{"compound": "tetragonal ordered Hf0.5Ti0.5N", "space_group": "P4/mmm", "method": "revPBE", "density of states within about 0.2 eV of the Fermi level [states/eV per atom]": 0.436, "mean Fermi velocity [10⁵ m/s]": 6.990}
{"compound": "TiN", "system": "+1.5% uniaxial strain along [110]", "method": "LDA", "volume [Å³ per atom]": 9.1, "lab value": "unstrained TiN (Fm-3m): volume = 9.51 Å³/atom (diffraction)"}